Simulation summary

PBE+D3(BJ) gives a freestanding sheet of rhombohedral BiSbTe$_3$ (R3m) (3-layer stack) (remark: doubtful) a conduction band minimum below the vacuum level of 4.45 eV.

DFT (LDA) gives the orthorhombic InI (100) surface (Cmcm) (t$_{film}$ = 9.5 Å) a conduction band minimum below the vacuum level of 3.84 eV.

PBE+D3(BJ) predicts that a freestanding sheet of 1T-HfS$_2$ (P$\bar{3}$m1) (3-layer stack) has a conduction band minimum below the vacuum level of 5.23 eV.

DFT-PBEsol predicts that the (11-20) surface of GaInAsSb (R3m) (8.8 Å film) has a conduction band minimum below the vacuum level of 3.83 eV.

PBEsol+D3(BJ) predicts that the monoclinic Al$_6$As$_4$SbP (010) surface (Cm) (t$_{film}$ = 18.4 Å) has a conduction band minimum below the vacuum level of 4.44 eV.

PBE+D3 gives the rhombohedral BAlP$_2$ (11$\bar{2}$0) surface (R3m) (t$_{film}$ = 5.3 Å) a conduction band minimum below the vacuum level of 3.94 eV.

PBE0@PBE gives the orthorhombic YF$_3$ (010) surface (Pnma) (t$_{film}$ = 10.4 Å) a conduction band minimum below the vacuum level of 1.13 eV.

PBE+D3(BJ) gives a freestanding sheet of orthorhombic SrH$_4$O$_3$ (Pmc2$_1$) (2-layer stack) a conduction band minimum below the vacuum level of 2.18 eV.

DFT-PBEsol predicts that cadmium-site antimony in a sheet of CdCl$_2$ (doped with 25% antimony) has a conduction band minimum below the vacuum level of 4.50 eV.

DFT-PBEsol gives a sheet of PtAsBr (P3m1) (4 layers) (remark: doubtful) a conduction band minimum below the vacuum level of 4.04 eV.

DFT-PBEsol gives the hexagonal CsNiCl$_3$ (11$\bar{2}$0) surface (P6$_3$/mmc) (t$_{film}$ = 10.6 Å) a conduction band minimum below the vacuum level of 4.83 eV.

DFT (LDA) gives a freestanding sheet of rhombohedral InSe (R3m) (3-layer stack) a conduction band minimum below the vacuum level of 5.03 eV. Experiment gives InSe (layered, R3m) an electron affinity of 4.45 eV (few layers).